First-principles data

Tl6AsSbO6 (Cm), at 3 GPa; DFT-PBE; lattice constant a 6.633 Å; lattice constant b 8.572 Å; lattice constant c 10.08 Å; density 8.973 g/cm³; mean distance to the nearest neighbour 2.204 Å; shortest distance from O to its first shell of neighbours 1.811 Å
Ni5Fe3Mn2 (P2/m), under biaxial strain of +1.5% in the (001) plane; DFT-PBE; lattice constant a 6.334 Å; lattice constant b 2.637 Å; lattice constant c 7.327 Å; density 7.956 g/cm³; mean distance to the nearest neighbour 2.507 Å; shortest distance from Ni to its first shell of neighbours 2.489 Å
NiPtFeMn (Pmmm); DFT (LDA); lattice constant a 3.585 Å; lattice constant b 3.594 Å; lattice constant c 3.653 Å; density 12.86 g/cm³; mean distance to the nearest neighbour 2.538 Å; shortest distance from Pt to its first shell of neighbours 2.538 Å
In2Ti4CN (P-3m1), ε_[11-20] = +3%, uniaxial; DFT-PBEsol; lattice constant a 3.103 Å; lattice constant c 13.79 Å; density 6.345 g/cm³; mean distance to the nearest neighbour 2.303 Å; shortest distance from In to its first shell of neighbours 2.976 Å; longest distance from In to its first shell of neighbours 3.187 Å
Heusler AlAu2Mn; DFT-PBEsol; lattice constant a 6.314 Å; density 12.56 g/cm³; mean distance to the nearest neighbour 2.734 Å [expt.: a = 6.36 Å (L21, 298 K)]
Ca2Cu6P5 (I4/mmm), +1% biaxial strain in the (001) plane; DFT-PBE; lattice constant a 4.053 Å; lattice constant c 24.43 Å; density 5.100 g/cm³; mean distance to the nearest neighbour 2.454 Å; shortest distance from Ca to its first shell of neighbours 3.059 Å; longest distance from Ca to its first shell of neighbours 3.195 Å [expt.: unstrained Ca2Cu6P5 (tetragonal, single and double Cu-P layers, I4/mmm): a = 4.017, c = 24.663 Å (300 K, powder XRD)]
alpha-SeBr, P = 6 GPa; rev-vdW-DF2; lattice constant a 14.32 Å; lattice constant b 5.768 Å; lattice constant c 4.507 Å; density 5.669 g/cm³; mean distance to the nearest neighbour 2.443 Å; shortest distance from Br to its first shell of neighbours 2.499 Å [expt.: SeBr (Aea2): a = 14.069, b = 6.744, c = 5.309 Å (diffraction, on the paper's own axes)]
CrMoW2N4 (P-3m1), ε_[0001] = -3%, uniaxial; DFT-r2SCAN (remark: doubtful); lattice constant a 2.856 Å; lattice constant c 10.75 Å; density 12.50 g/cm³; mean distance to the nearest neighbour 2.111 Å; shortest distance from N to its first shell of neighbours 2.072 Å; longest distance from N to its first shell of neighbours 2.205 Å
Si3C5 (P-43m); DFT-PBE; lattice constant a 4.202 Å; density 3.230 g/cm³; mean distance to the nearest neighbour 1.746 Å; shortest distance from C to its first shell of neighbours 1.668 Å; longest distance from C to its first shell of neighbours 1.876 Å
Ga3Al5N8 (Cm), -1% biaxial strain in the (001) plane; DFT-PBEsol; lattice constant a 20.78 Å; lattice constant b 3.107 Å; lattice constant c 5.460 Å; density 4.442 g/cm³; mean distance to the nearest neighbour 1.893 Å; shortest distance from Al to its first shell of neighbours 1.881 Å
CoPtFe6 (P4/mmm), under biaxial strain of -3% in the (110) plane; DFT-PBEsol; lattice constant a 4.074 Å; lattice constant c 5.586 Å; density 10.58 g/cm³; mean distance to the nearest neighbour 2.449 Å; shortest distance from Co to its first shell of neighbours 2.429 Å; longest distance from Co to its first shell of neighbours 2.429 Å
GaAl2P2As (P3m1), ε_[11-20] = -1%, uniaxial; DFT-PBE; lattice constant a 3.947 Å; lattice constant c 9.683 Å; density 3.334 g/cm³; mean distance to the nearest neighbour 2.398 Å; shortest distance from P to its first shell of neighbours 2.387 Å; longest distance from P to its first shell of neighbours 2.403 Å
MnS2 (Pa-3); DFT-PBEsol; lattice constant a 5.437 Å; density 4.919 g/cm³; mean distance to the nearest neighbour 2.255 Å [expt.: MnS2 (hauerite (pyrite type), Pa-3): density = 3.463 g/cm³ (natural mineral, specific gravity)]
Zn8S7Se (P3m1); DFT (LDA); lattice constant a 3.760 Å; lattice constant c 24.61 Å; density 4.553 g/cm³; mean distance to the nearest neighbour 2.295 Å
Ta2O5 (Cmmm), under biaxial strain of +1.6% in the (001) plane; DFT (LDA); lattice constant a 3.883 Å; lattice constant b 13.16 Å; lattice constant c 3.842 Å; density 7.478 g/cm³; mean distance to the nearest neighbour 1.947 Å; shortest distance from O to its first shell of neighbours 1.922 Å [expt.: unstrained Ta2O5 (phase not stated): density = 8.02 g/cm³]
Li2NaF3 (P2/m), under biaxial strain of +0.5% in the (010) plane; DFT-PBEsol; lattice constant a 5.244 Å; lattice constant b 2.990 Å; lattice constant c 7.416 Å; density 2.681 g/cm³; mean distance to the nearest neighbour 2.094 Å; shortest distance from Na to its first shell of neighbours 2.167 Å
Al2AsPO8 (I-4), under biaxial strain of +2.4% in the (001) plane; DFT-PBEsol; lattice constant a 7.357 Å; lattice constant c 14.79 Å; density 2.389 g/cm³; mean distance to the nearest neighbour 1.636 Å; shortest distance from P to its first shell of neighbours 1.534 Å; longest distance from P to its first shell of neighbours 1.535 Å
W3VGe2Si6 (Cm), under biaxial strain of +2% in the (100) plane; DFT-PBEsol; lattice constant a 7.836 Å; lattice constant b 4.635 Å; lattice constant c 9.267 Å; density 9.041 g/cm³; mean distance to the nearest neighbour 2.590 Å; shortest distance from Ge to its first shell of neighbours 2.569 Å
Zn3Ge2 (P4/mbm), P = 8 GPa; DFT-PBE; lattice constant a 6.595 Å; lattice constant c 3.764 Å; density 6.925 g/cm³; mean distance to the nearest neighbour 2.570 Å; shortest distance from Zn to its first shell of neighbours 2.561 Å; longest distance from Zn to its first shell of neighbours 2.779 Å
In2GaAlO6 (Cm), +1% biaxial strain in the (001) plane; DFT-PBEsol; lattice constant a 12.26 Å; lattice constant b 3.158 Å; lattice constant c 6.355 Å; density 5.951 g/cm³; mean distance to the nearest neighbour 1.942 Å; shortest distance from In to its first shell of neighbours 2.001 Å
Ga3Sc2YN6 (C2), under biaxial strain of +1.5% in the (010) plane; DFT-PBEsol; lattice constant a 5.599 Å; lattice constant b 9.216 Å; lattice constant c 5.572 Å; density 5.843 g/cm³; mean distance to the nearest neighbour 2.134 Å; shortest distance from N to its first shell of neighbours 2.057 Å
SrMgF4 (P4/mmm); DFT-PBE; lattice constant a 3.806 Å; lattice constant c 5.579 Å; density 3.861 g/cm³; mean distance to the nearest neighbour 2.301 Å [expt.: SrMgF4 (Cmcm): density = 3.9 g/cm³ (X-ray density, X-ray powder diffraction)]
MnFe2Co (P-6m2); DFT-PBE (remark: doubtful); lattice constant a 2.479 Å; lattice constant c 7.968 Å; density 8.836 g/cm³; mean distance to the nearest neighbour 2.440 Å
HgV2P4O14 (P-1); PBE+U; lattice constant a 4.954 Å; lattice constant b 6.973 Å; lattice constant c 8.305 Å [expt.: a = 4.848, b = 6.892, c = 8.077 Å (single crystal, single-crystal X-ray diffraction, on the paper's own axes)]